First-principles data

boron phosphide (BP), atomically thin sheet by PBEsol -> ionisation energy 5.2 eV
monoclinic ordered In0.75Ga0.25Se (Cm), atomically thin sheet, 2-layer by PBEsol+D3 -> calculated bandgap 1.0 eV
TaMo3Se8 (Cm), sheet, 1 layer by r²SCAN+SOC -> DOS within ~0.2 eV of E_F 0.337 states/eV per atom
rhombohedral GaInN4Y2(11-20) surface (R-3m), thickness t = 6.7 Å by PBEsol -> conduction band minimum below the vacuum level 3.0 eV
orthorhombic ordered WGe0.5Si1.5(010) surface (Amm2), thickness t = 6.9 Å by PBEsol -> DOS within ~0.2 eV of E_F 0.679 states/eV per atom
trigonal Mo3Se5Te3W (P3m1), neutral Se_Te (site 1 of 3), simulation box of 36 atoms by vdW-DF-C09 -> calculated widest DOS gap near the Fermi level E_F 0.360 eV, calculated energy gap between occupied and unoccupied states 0.360 eV
HfTiN2 (P4/mmm), (110) surface, 8.7 Å film by PBE -> work function Φ 2.2 eV
hexagonal Fe3Mn(11-20) surface (P-6m2), thickness t = 4.9 Å by MEAM (force field) (remark: doubtful: the cells may differ in a second way, such as a distortion that only some of them made, so their differences needn't come from the stated change) -> surface energy 2.2 J/m2
cubic BaCl2 (Fm-3m), (111) surface, 4.3 Å film by PBEsol -> conduction band minimum below the vacuum level 1.8 eV
tetragonal GeHf2O8Si (I-4) by HSE06@PBE -> calculated widest DOS gap near the Fermi level E_F 6.571 eV, calculated energy gap between occupied and unoccupied states 6.571 eV
monoclinic CdO3SZn3 (Pm), Ga_Cd, +1.5% biaxial strain in the (001) plane (indexed on the ordered cell), 1 in 4 by r²SCAN+D4 (remark: doubtful: it includes the strain energy of another functional's geometry) -> substitutional energy -0.5 eV
orthorhombic GeNiPtSi (Pmn21) by RPBE -> DOS within ~0.4 eV of E_F 0.296 states/eV per atom
rhombohedral CHfNZr (R3m), Pb_Zr, 6.25% Pb-doped by PBE -> DOS within ~0.4 eV of E_F 0.183 states/eV per atom
stishovite (SiO2) (P42/mnm), (100) surface, 18.9 Å film by HSE06@PBE -> calculated bandgap 6.7 eV; vs expt.: bulk SiO2 (P42/mnm): optical gap 8.75 eV (single crystal, 290 K, optical absorption threshold)
trigonal SSeTi (P3m1), atomically thin sheet, 4-layer by LDA -> DOS within ~0.2 eV of E_F 0.257 states/eV per atom
rhombohedral ordered Hf0.6Zr0.4N (R-3m) by PET-OMat-S (machine-learned potential) -> ΔH_f -1.8 eV/atom
scheelite hafnium germanate(001) surface, thickness t = 5.2 Å by LDA -> ionisation energy 7.6 eV
zinc-blende AlAs (F-43m), neutral Al-on-As antisite, 54-atom cell by PBEsol -> total spin moment per cell 2 μ_B, maximum local spin moment 0.587 μ_B
FePt2Ni (Pmmm), (110) surface, 4.3 Å film by PBEsol -> magnetic moment per atom 1.2 μB/atom
Cd2HgZn5S8 (Pm) by Stillinger-Weber (force field) -> mean atomic volume 22 Å³/atom
tetragonal O5Ti4 (I4/m) by PBE -> DOS within ~0.4 eV of E_F 0.459 states/eV per atom
orthorhombic AuGa(010) surface (Pnma), thickness t = 7.5 Å by PBEsol (remark: doubtful) -> DOS within ~0.2 eV of E_F 0.395 states/eV per atom
RhPd (R-3m) by PBEsol -> mean atomic volume 14 Å³/atom
monoclinic Ge2Ir2NiPdSi2 (Pm) by r2SCAN (remark: doubtful: it includes the strain energy of another functional's geometry) -> ΔH_f -0.5 eV/atom